Computed values

Within DFT-LDA, In2AlGaSSe3 [P3m1] (+1.6% uniaxial strain along [1-100]) is found to have a calculated direct band gap of 0.383 eV.
zincblende Si0.5Ge0.5 [F-43m] (shear strain of +5.4% between the [110] and [001] directions) was studied in DFT (PBE) (remark: doubtful: the gap is so narrow that the bands may be crossed or inverted), where its calculated direct band gap equals 0.870 eV.
Within DFT (PBEsol), CdSiO3 (cadmium metasilicate) [Imm2] is found to have a calculated direct band gap of 1.633 eV. When CdSiO3 (P21/c) is measured, the band gap is 5.1 eV (powder, 10 K, synchrotron UV-VUV luminescence excitation edge).
S2Se4Sn3 [R3] was studied in HSE06@PBE, where its calculated direct band gap equals 1.528 eV.
BaCsI3 [Pm-3m] was studied in TPSS, where its calculated direct band gap equals 4.126 eV.
Within DFT (PBE), a 2D sheet of ZnAl2Se4 (zinc aluminum selenide) is found to have a calculated direct band gap of 1.394 eV.
Within GW (G0W0 from PBE), zincblende zinc selenide [F-43m] is found to have a calculated direct band gap of 2.110 eV. In the lab, ZnSe (F-43m) shows a band gap of 2.6 eV (cubic).
Within HSE06@PBE, PbGeSSe [Pmc21] (-1.5% biaxial strain in the (010) plane, other dimensions held) is found to have a calculated direct band gap of 1.356 eV.
YInF6 [P4/mmm] (-1.5% biaxial strain in the (110) plane) was studied in DFT (PBEsol), where its calculated direct band gap equals 4.919 eV.
Ag2MgHgAs2S6 [P1] was studied in HSE06+D3(BJ), where its calculated direct band gap equals 2.550 eV.
ordered AlP0.5Sb0.5 [R3m] (+0.5% biaxial strain parallel to (0001)) was studied in GW (G0W0 from PBE), where its calculated direct band gap equals 1.113 eV.
ordered In0.25Ga0.25Al0.5N [P-42m] (+4.5% biaxial strain parallel to (100)) was studied in DFT-LDA, where its calculated direct band gap equals 1.666 eV.
Within GW (G0W0 from PBE), Ca3P2 (calcium phosphide) [P-3m1] is found to have a calculated direct band gap of 2.463 eV.
MgO6Zn5 [Cm] (-2.25% (001) biaxial strain, out-of-plane dimension fixed) was studied in DFT (PBEsol), where its calculated direct band gap equals 1.305 eV.
ordered Hf0.5Zr0.5O2 [P2_1] (+1.2% biaxial strain parallel to (001)) was studied in HSE06@PBE, where its calculated direct band gap equals 6.221 eV.
Within GW (G0W0 from PBE), BaTiO3 [Amm2] is found to have a calculated direct band gap of 4.082 eV. When BaTiO3 (tetragonal, P4mm) is measured, the smallest direct gap is 3.13 eV (single crystal, 298 K, from k^2 extrapolation, optical absorption edge).
Within r2SCAN meta-GGA, AsLa2N [P3m1] is found to have a calculated direct band gap of 1.491 eV.
wurtzite magnesium telluride was studied in PBE0@PBE, where its calculated direct band gap equals 3.821 eV. As measured, MgTe (P63mc) has a band gap of 3.49 eV (β, wurtzite, direct).
InGaAlAs3 [P3m1] (+1.8% shear strain between [0001] and [11-20]) was studied in HSE06@PBE, where its calculated direct band gap equals 0.885 eV.
Within LAK, cassiterite (tin dioxide) (-1.2% biaxial strain parallel to (110)) is found to have a calculated direct band gap of 2.200 eV. When SnO2 (P42/mnm) is measured, the band gap is 3.6 eV (n-type).
C2PbSi [P3m1] (-1.5% (10-10) biaxial strain, out-of-plane dimension fixed) was studied in DFT (PBE), where its calculated direct band gap equals 0.771 eV.
Within GW (G0W0 from PBEsol), ordered In0.5Ga0.5N [P3m1] (+2% biaxial strain parallel to (0001)) is found to have a calculated direct band gap of 0.948 eV. Measurements on In0.5Ga0.5N (alloy, wurtzite, P63mc) find a band gap of 1.75 eV (film, 295 K, optical absorption).
Within GFN1-xTB (tight binding), alpha-Si3N4 [P31c] (+1.8% shear strain between [0001] and [1-100]) is found to have a calculated direct band gap of 4.800 eV. In the lab, unstrained Si3N4 (P31c) shows an optical gap of 5.6 eV (powder, diffuse reflectance edge).
Within GW (G0W0 from PBE), Au3RbSe2 [P-3m1] (uniaxial strain ∥ [0001]: +0.75%) is found to have a calculated direct band gap of 2.632 eV.